Simulation summary

Q: What does PBE+D3(BJ) give for trigonal W3ReS4Se4 in P3m1, No. 156?
A: The unit-cell parameter a is 3.205 angstrom, the lattice parameter c is 24.91 angstrom, the ρ_calc is 8.855 g/cm^3 and the mean distance to the closest neighbouring atom is 2.447 angstrom.

Task: estimate the GGA-PBEsol result for trigonal MgZnSSe in P3m1, No. 156 (-1.2% (0001) biaxial strain).
Answer: unit-cell parameter a 3.954 angstrom, lattice parameter c 6.564 angstrom, ρ_calc 3.750 g/cm^3, mean distance to the closest neighbouring atom 2.374 angstrom, smallest first-neighbour distance of selenium 2.439 angstrom and largest Se–ligand distance in the first coordination shell 2.584 angstrom

Task: estimate the GGA-PBEsol result for orthorhombic Ca6As2Cl3Br3 in Pmmm, No. 47.
Answer: unit-cell parameter a 5.723 angstrom, lattice parameter b 5.836 angstrom, lattice parameter c 11.56 angstrom, ρ_calc 3.167 g/cm^3 and mean distance to the closest neighbouring atom 2.865 angstrom

Task: estimate the GGA-PBE result for an atomically thin sheet of niobium(IV) sulfide.
Answer: unit-cell parameter a 3.345 angstrom, mean distance to the closest neighbouring atom 2.483 angstrom and thickness between the outermost atoms 3.123 angstrom

Q: What does r2SCAN meta-GGA give for Ti5V3Si8 in Cmmm (+1% uniaxial strain along [001])?
A: The unit-cell parameter a is 8.407 angstrom, the lattice parameter b is 14.91 angstrom, the lattice parameter c is 3.532 angstrom, the ρ_calc is 4.626 g/cm^3, the mean distance to the closest neighbouring atom is 2.545 angstrom and the smallest first-neighbour distance of silicon is 2.517 angstrom.

Task: estimate the PBE+D3(BJ) result for monoclinic MgSn3O4 in Cm, No. 8 (-1.2% [001] uniaxial strain) (remark: doubtful).
Answer: unit-cell parameter a 5.159 angstrom

Q: What does r2SCAN meta-GGA give for rhombohedral Zr2Rh4AlSb in R-3m, No. 166 (-1% (0001) biaxial strain)?
A: The unit-cell parameter a is 4.441 angstrom, the lattice parameter c is 23.05 angstrom, the ρ_calc is 9.402 g/cm^3, the mean distance to the closest neighbouring atom is 2.654 angstrom, the smallest first-neighbour distance of antimony is 2.866 angstrom and the largest Sb–ligand distance in the first coordination shell is 3.232 angstrom.

Task: estimate the r2SCAN meta-GGA result for rhombohedral NbWAl10 in R-3, No. 148 (-1% [0001] uniaxial strain).
Answer: unit-cell parameter a 4.958 angstrom, lattice parameter c 26.09 angstrom, ρ_calc 4.903 g/cm^3, mean distance to the closest neighbouring atom 2.699 angstrom, smallest first-neighbour distance of aluminum 2.693 angstrom and largest Al–ligand distance in the first coordination shell 2.932 angstrom

Q: What does r2SCAN meta-GGA give for rhombohedral Bi5Sb3 in R3m, No. 160 (+0.8% [11-20] uniaxial strain)?
A: The unit-cell parameter a is 8.944 angstrom, the lattice parameter c is 12.07 angstrom, the ρ_calc is 8.355 g/cm^3, the mean distance to the closest neighbouring atom is 3.008 angstrom, the smallest first-neighbour distance of antimony is 2.999 angstrom and the largest Sb–ligand distance in the first coordination shell is 3.009 angstrom.

Task: estimate the GGA-PBEsol result for tetragonal Al5PAs4 in I-4m2, No. 119.
Answer: unit-cell parameter a 3.990 angstrom, lattice parameter c 28.15 angstrom, ρ_calc 3.450 g/cm^3 and mean distance to the closest neighbouring atom 2.436 angstrom

Task: estimate the GGA-PBEsol result for tetragonal lead hafnium oxide in I4/m, No. 87 (+2% (001) biaxial strain).
Answer: unit-cell parameter a 13.24 angstrom, lattice parameter c 3.909 angstrom, ρ_calc 8.402 g/cm^3, mean distance to the closest neighbouring atom 2.015 angstrom, smallest first-neighbour distance of oxygen 1.921 angstrom and largest O–ligand distance in the first coordination shell 2.046 angstrom

Task: estimate the DFT-LDA result for rhombohedral Ge2Pb3C3Sn2 in R3m, No. 160.
Answer: unit-cell parameter a 3.597 angstrom, lattice parameter c 56.37 angstrom, ρ_calc 8.206 g/cm^3 and mean distance to the closest neighbouring atom 2.360 angstrom

In the lab, unstrained TaAs (tetragonal I4_1md, I41md) shows a = 3.433, c = 11.633 Å (80 K, synchrotron powder XRD).
Q: What does GGA-PBEsol give for tetragonal tantalum monoarsenide in I41md, No. 109 (+3% (110) biaxial strain)?
A: The unit-cell parameter a is 3.464 angstrom, the lattice parameter c is 11.95 angstrom, the ρ_calc is 11.86 g/cm^3, the mean distance to the closest neighbouring atom is 2.597 angstrom, the smallest first-neighbour distance of arsenic is 2.597 angstrom and the largest As–ligand distance in the first coordination shell is 2.692 angstrom.

Q: What does GGA-PBEsol give for BaPbTi2O6 in P4/mmm (at 15 GPa)?
A: The unit-cell parameter a is 3.858 angstrom, the lattice parameter c is 7.706 angstrom, the ρ_calc is 7.764 g/cm^3, the mean distance to the closest neighbouring atom is 2.082 angstrom, the smallest first-neighbour distance of titanium is 1.907 angstrom and the largest Ti–ligand distance in the first coordination shell is 1.946 angstrom.

Task: estimate the GGA-PBE result for rhombohedral Al4P3Sb in R3m, No. 160 (+1% [0001] uniaxial strain).
Answer: unit-cell parameter a 4.005 angstrom, lattice parameter c 39.91 angstrom, ρ_calc 2.899 g/cm^3, mean distance to the closest neighbouring atom 2.425 angstrom, smallest first-neighbour distance of aluminum 2.392 angstrom and largest Al–ligand distance in the first coordination shell 2.689 angstrom

Q: What does PBE+D3(BJ) give for YMoSe3 in P3m1 (-0.75% uniaxial strain along [11-20])?
A: The unit-cell parameter a is 3.949 angstrom, the lattice parameter c is 9.539 angstrom, the ρ_calc is 5.466 g/cm^3, the mean distance to the closest neighbouring atom is 2.554 angstrom, the smallest first-neighbour distance of yttrium is 2.732 angstrom and the largest Y–ligand distance in the first coordination shell is 2.896 angstrom.

Task: estimate the PBE+U result for orthorhombic EuCuAl in Amm2, No. 38.
Answer: unit-cell parameter a 8.997 angstrom, lattice parameter b 5.739 angstrom and lattice parameter c 9.735 angstrom

Q: What does GGA-PBE give for rhombohedral Ca2Co10Bi3 in R3m, No. 160?
A: The unit-cell parameter a is 5.114 angstrom and the lattice parameter c is 62.79 angstrom.

Q: What does r2SCAN meta-GGA give for NaLiMg2F6 in Amm2 (-2% biaxial strain in the (100) plane)?
A: The unit-cell parameter a is 7.320 angstrom, the lattice parameter b is 2.879 angstrom, the lattice parameter c is 9.409 angstrom, the ρ_calc is 3.224 g/cm^3, the mean distance to the closest neighbouring atom is 1.988 angstrom and the smallest first-neighbour distance of lithium is 1.969 angstrom.

Task: estimate the r2SCAN meta-GGA result for SnGe2SiO8 in C2/m (-1% biaxial strain in the (001) plane).
Answer: unit-cell parameter a 8.694 angstrom, lattice parameter b 5.793 angstrom, lattice parameter c 4.517 angstrom, ρ_calc 6.133 g/cm^3, mean distance to the closest neighbouring atom 1.834 angstrom and smallest first-neighbour distance of oxygen 1.763 angstrom

Q: What does GGA-PBEsol give for an atomically thin sheet of GeSb2SeTe3?
A: The unit-cell parameter a is 4.137 angstrom, the lattice parameter b is 7.166 angstrom, the mean distance to the closest neighbouring atom is 2.884 angstrom, the thickness between the outermost atoms is 10.83 angstrom, the smallest first-neighbour distance of antimony is 2.759 angstrom and the largest Sb–ligand distance in the first coordination shell is 3.120 angstrom.

Experimentally, unstrained LaCl3 (P63/m) has a = 7.478, c = 4.375 Å and a density of 3.84 g/cm³ (given as specific gravity).
Q: What does GGA-PBE give for hexagonal lanthanum trichloride (-2.4% (0001) biaxial strain)?
A: The unit-cell parameter a is 7.410 angstrom, the lattice parameter c is 4.467 angstrom, the ρ_calc is 3.834 g/cm^3, the mean distance to the closest neighbouring atom is 2.924 angstrom, the smallest first-neighbour distance of chlorine is 2.924 angstrom and the largest Cl–ligand distance in the first coordination shell is 3.435 angstrom.

In the lab, Li2AgGe (R-3m) at ambient pressure shows a = 4.442, c = 42.71 Å (150 K, diffraction).
Task: estimate the GGA-PBE result for rhombohedral Li2AgGe in R-3m, No. 166 (under an applied pressure of 1.5 GPa).
Answer: unit-cell parameter a 4.440 angstrom, lattice parameter c 42.68 angstrom, ρ_calc 5.315 g/cm^3, mean distance to the closest neighbouring atom 2.622 angstrom, smallest first-neighbour distance of lithium 2.619 angstrom and largest Li–ligand distance in the first coordination shell 3.249 angstrom

Task: estimate the GGA-PBEsol result for orthorhombic CdHg2Zn2Te5 in Imm2, No. 44.
Answer: unit-cell parameter a 4.470 angstrom, lattice parameter b 4.473 angstrom, lattice parameter c 31.70 angstrom, ρ_calc 6.717 g/cm^3, mean distance to the closest neighbouring atom 2.725 angstrom and smallest first-neighbour distance of zinc 2.651 angstrom

Q: What does GGA-PBEsol give for monoclinic RuCoSi2 in P21, No. 4 (-3% (001) biaxial strain)?
A: The unit-cell parameter a is 4.423 angstrom, the lattice parameter b is 4.424 angstrom, the lattice parameter c is 4.718 angstrom, the ρ_calc is 7.776 g/cm^3, the mean distance to the closest neighbouring atom is 2.307 angstrom and the smallest first-neighbour distance of cobalt is 2.307 angstrom.

Q: What does GGA-PBE give for orthorhombic ErCo2BP in Cmcm, No. 63?
A: The unit-cell parameter a is 3.719 angstrom, the lattice parameter b is 10.41 angstrom and the lattice parameter c is 6.645 angstrom.

Task: estimate the GGA-PBE result for rhombohedral Tl3SbTe3 in R3m, No. 160.
Answer: unit-cell parameter a 11.14 angstrom, lattice parameter c 7.394 angstrom, ρ_calc 7.003 g/cm^3, mean distance to the closest neighbouring atom 3.068 angstrom, smallest first-neighbour distance of antimony 2.832 angstrom and largest Sb–ligand distance in the first coordination shell 2.832 angstrom

Experimentally, CuMnO2 (P-1) has a = 5.575, b = 2.88, c = 5.893 Å (triclinic distorted delafossite, C-1 setting, 2 K, neutron powder diffraction, on the paper's own axes). Experimentally, CuMnO2 (crednerite, C2/m) has a density of 5.34 g/cm³.
Task: estimate the GGA-PBEsol result for triclinic CuMnO2 in P-1, No. 2.
Answer: unit-cell parameter a 2.845 angstrom, lattice parameter b 3.084 angstrom, lattice parameter c 5.867 angstrom, ρ_calc 5.595 g/cm^3, mean distance to the closest neighbouring atom 1.845 angstrom and smallest first-neighbour distance of manganese 1.906 angstrom

Experiment gives Zr2Ag (I4/mmm) a = 3.253 Å (C11b).
Q: What does GGA-PBEsol give for tetragonal Zr2Ag in I4/mmm, No. 139?
A: The unit-cell parameter a is 3.215 angstrom, the lattice parameter c is 11.90 angstrom, the ρ_calc is 7.838 g/cm^3 and the mean distance to the closest neighbouring atom is 2.983 angstrom.

Experimentally, unstrained Cs2AgBiCl6 (double perovskite, Fm-3m) has a = 10.777 Å.
Task: estimate the r2SCAN meta-GGA result for caesium silver bismuth chloride double perovskite in Fm-3m, No. 225 (-1.2% (111) biaxial strain).
Answer: unit-cell parameter a 10.77 angstrom, ρ_calc 4.232 g/cm^3, mean distance to the closest neighbouring atom 2.903 angstrom, smallest first-neighbour distance of chlorine 2.682 angstrom, largest Cl–ligand distance in the first coordination shell 2.702 angstrom and lattice strain perpendicular to the (111) planes 1.373 %

As measured, SiO2 (P6222) has a = 4.999, c = 5.459 Å (β-quartz) and a density of 2.533 g/cm³ (β-quartz).
Task: estimate the GGA-PBEsol result for hexagonal silicon(IV) oxide in P6222, No. 180.
Answer: unit-cell parameter a 5.083 angstrom, lattice parameter c 5.562 angstrom, ρ_calc 2.405 g/cm^3 and mean distance to the closest neighbouring atom 1.616 angstrom

Experiment gives unstrained YbMn2Sb2 (trigonal CaAl2Si2-type, P-3m1) a = 4.528, c = 7.448 Å (300 K, powder XRD).
Q: What does GGA-PBEsol give for YbMn2Sb2 in P-3m1 (-3% biaxial strain in the (0001) plane)?
A: The unit-cell parameter a is 4.216 angstrom, the lattice parameter c is 7.475 angstrom, the ρ_calc is 7.596 g/cm^3, the mean distance to the closest neighbouring atom is 2.684 angstrom, the smallest first-neighbour distance of manganese is 2.582 angstrom and the largest Mn–ligand distance in the first coordination shell is 2.864 angstrom.